Compound & Symmetry & System & measured & Theory & Remark & Result \\
\hline
0.65 µm, 1×10¹⁵ cm⁻³ doped AlSb layer & - & - & - & VASP (PBE) & - & V$_{BD}$ 18.9 V; electron-initiated impact ionisation threshold 2.19 eV; drift velocity of electrons at the breakdown electric field 0.614 10⁷ cm/s \\
PtAl & Cmcm & - & - & PBE & - & average volume per atom 15.1 Å^3/atom \\
1.4 µm, 1×10¹⁵ cm⁻³ doped Al$_4$AsSb$_3$ layer & - & - & - & band-to-band tunnelling in the simulated diode, from HSE06-matched PBE bands & an upper limit & log₁₀ tunnelling current density at breakdown -20 A/cm² \\
paralaurionite (PbOHCl) & - & - & - & HSE06 & - & calculated energy band gap 3.79 eV \\
monoclinic NdSBr(100) surface & P2$_1$/c & - & - & the study of adsorption in HSE06 (starting from PBEsol's structures) & - & HSE06 adsorption energy of CO -0.31 eV \\
Cu2 Si2 Sm1 & I4/mmm & (103) face & - & RPBE & - & E$_{ads}$(H) from RPBE -0.31 eV; E$_{ads}$(N) from RPBE -0.43 eV; difference in energy of adsorption (H minus N) at the GGA-RPBE level 0.12 eV \\
WSe$_2$ grown at 1100 °C (anion share 0.76) with Nb at a doping level of 10^19.8 cm⁻³ & - & - & - & VASP (PBEsol with hybrid band edges) & - & log10 hole carrier concentration (cm-3) 19.00; acceptor binding energy 0.139 eV; dopant chemical potential relative to saturation -0.692 eV \\
monoclinic Cu$_2$NiSr$_3$ & C2/m & - & - & r2SCAN & - & crystal density 4.08 g/cm^3; energy relative to competing phases 11 meV/atom; cohesive energy E$_c$ 3.02 eV/atom; N(E$_F$) 0.65 per eV per atom \\
Li2SrO2 & P-3m1 & - & - & evGW0 from r²SCAN & - & evGW0 direct band gap 6.52 eV \\
orthorhombic PtTh$_2$Ge$_2$As & Imm2 & - & - & r²SCAN+rVV10 & - & crystal density 11.04 g/cm^3; cohesive energy E$_c$ 5.95 eV/atom; N(E$_F$) 0.50 per eV per atom \\
synthetic diamond (C) grown at 830 °C and containing boron impurities at 10^17.4 per cm³ & - & - & - & HSE (25% exact exchange, 33% in cubic BN) defect energies in mass action & in holes, at the solubility limit & log10 of the doping limit per cubic centimeter 15.64 \\
monoclinic PaYBa$_2$O$_6$ & P2$_1$/c & - & - & r2SCAN & - & net magnetic moment μ 0.00 Bohr magnetons per atom \\
hexagonal Bi$_2$In$_2$Sr & P6$_3$/mmc & - & - & r²SCAN+rVV10 & - & crystal density 6.87 g/cm^3; energy relative to competing phases -15 meV/atom; cohesive energy E$_c$ 2.94 eV/atom; N(E$_F$) 0.03 per eV per atom \\
rock-salt ThC & Fm-3m & - & - & PBEsol & - & net magnetic moment μ 0.00 Bohr magnetons per atom \\
SnSe, doped with 10^19 cm⁻³ Li, grown at 500 °C with anion share 1 & - & - & - & VASP (PBEsol) & in holes, at the solubility limit & log10 of the doping limit per cubic centimeter 20.45 \\
hexagonal Rh$_3$Tc$_3$CaP$_4$ & P$\bar{6}$m2 & - & - & PBEsol & - & average volume per atom 13.9 Å^3/atom \\
solute Mg in host Al (T = 205 °C, +0.4 GPa applied) & - & - & - & PBEsol barriers and modes in the five-frequency model & positive pressure is hydrostatic tension & log₁₀ solute diffusivity (cm²/s) -15.11 \\
orthorhombic Ir$_2$W & Immm & - & - & r2SCAN & - & net magnetic moment μ 0.00 Bohr magnetons per atom \\
orthorhombic CuBSeS & Pna2$_1$ & - & - & r2SCAN & - & average volume per atom 15.5 Å^3/atom \\
tetragonal PaPrO$_4$ & P4/mmm & - & - & r2SCAN & - & E$_f$ -3.92 eV/atom \\
anion-first AlIn$_3$P$_4$/Ga$_4$As$_3$Sb interface with Zn–Se pairs and Ga$_4$As$_3$Sb under −0.5% strain & - & - & - & our DFT code (PBE) & positive if it keeps its carrier in the second material & conduction band edge offset -0.0308 eV \\
CsCl-type AuSc(110) surface & - & - & - & r2SCAN & - & surface energy 1.22 J m⁻² \\
Li5Cr3O7 & P21/m & - & - & r2SCAN & - & crystal density 3.94 g/cm^3; energy relative to competing phases 22 meV/atom; cohesive energy E$_c$ 4.87 eV/atom \\
tetragonal Al$_2$La & P4/nmm & - & - & r2SCAN & - & average volume per atom 24.4 Å^3/atom \\
P in Si(001) at +2% strain under As at Δμ = −0.57 eV & - & - & - & our DFT code (LDA) & - & surface free energy γ$_s$ 1.07 J m⁻²; chemical potential Δμ at clearing -0.902 eV; mean value of the surface stress 1.97 N/m; distance from a phase boundary 0.29 eV \\
CsCl-type SrTe & Pm$\bar{3}$m & - & SrTe (Fm-3m): smallest direct gap 3.6 eV (optical spectroscopy) & HSE06 & - & calculated E$_g$ (direct) 1.06 eV \\
LiAl3Ti2O9 & C2/m & - & - & r2SCAN & - & crystal density 3.52 g/cm^3; energy relative to competing phases 76 meV/atom; cohesive energy E$_c$ 6.32 eV/atom \\
Ba2Pd & Fm-3m & (211) surface & - & r²SCAN+rVV10 & - & E$_{vac}$ − E$_F$ 2.35 eV \\
Sc2S3 & R-3c & (01-12) surface & - & r2SCAN & - & ionization energy calculated with the slab's functional 6.01 eV; electron affinity calculated with the slab's functional 4.11 eV \\
tetragonal GaHf$_2$Sb$_3$(001) surface & P$\bar{4}$m2 & - & - & r2SCAN & - & surface energy 0.83 J m⁻² \\
tetragonal ZrSBr & I$\bar{4}$m2 & spin polarization neglected & - & r2SCAN & - & average volume per atom 25.9 Å^3/atom \\
orthorhombic Au$_2$Ac$_3$Si$_2$ & Immm & compare: mixture & - & LDA against the same mixture & - & formation energy with respect to competing phases (LDA) 20 meV/atom \\